[GLLB-SC] Ga6Se3Te2S, freestanding sheet: calculated band-gap energy = 3.21 eV
[PBE] MoGeSi (space group Pmn21), Al on the Ge site (Al(Ge)) (10-fold site), x_Al = 12.5%: lattice constant a = 3.397 Å, lattice parameter b = 6.246 Å, lattice parameter c = 8.555 Å, mean dopant-site bond length (CN = 10) = 2.747 Å, relative change in volume per atom = -0.078 %
[rigid-ion Morse (force field)] (110) ordered Zr0.5Ti0.5O2 surface (space group C2/m), 10.9 Å thick film: surface energy γ = 1.52 J/m^2
[HSE06] ThO2 (space group Pnma), neutral Th vacancy, 24-atom cell: calculated largest gap near E_F = 2.958 eV, net spin magnetic moment per cell = 4 μB, maximum spin magnetic moment on a single atom = 0.744 μB; vs experimental value: undoped ThO2 (fluorite (cubic), Fm-3m): band gap 5.4 eV (single crystal, spectroscopic ellipsometry)
[PBE] TiO2 (space group P3121): calculated largest gap near E_F = 3.394 eV, calculated HOMO-LUMO energy gap ΔE_HL = 3.394 eV; vs experimental value: TiO2 (phase not stated): band gap 3.1 eV (approximate)
[r2SCAN+D4] Ga4Te2SeS (space group Cm): electron effective mass = 0.22 m0
[PBE] (101) Zr2Al surface (space group I4/mcm), 12.7 Å thick film: mean nearest-neighbor separation = 2.824 Å, slab thickness between the outermost nuclei = 10.99 Å, shortest nearest-neighbor distance = 2.686 Å
[PBEsol] (11-20) Cd2PI surface (space group P3m1), 10.9 Å thick film: surface energy γ = 0.26 J/m^2
[r2SCAN] (001) CaMoO4 surface (space group I41/a), 8.3 Å thick film: valence band maximum below the vacuum level = 7.76 eV
[PBE] (010) TiCrH surface (space group Amm2), 6.4 Å thick film (remark: doubtful): surface energy γ = 2.05 J/m^2
[revPBE] TiNbRu2 (space group P4/mmm): density of states N(E) averaged over approximately E_F ± 0.2 eV = 0.752 states/eV per atom, average Fermi velocity = 3.527 10⁵ m/s
[HSE06@PBE] Bi2O2Se (space group I4/mmm), neutral vacancy on the O sublattice (V(O)), simulation box of 25 atoms (remark: doubtful: the step to a band edge, which was taken from another method's bands, may not hold here): calculated largest gap near E_F = 1.047 eV, calculated HOMO-LUMO energy gap ΔE_HL = 1.047 eV